DFT results

| crystal | space group | method | volume [Å³/atom] | observed |
|---|---|---|---|---|
| hcp Tm | P63/mmc | revPBE+D3 | 29 | volume = 30.27 Å³/atom (diffraction) |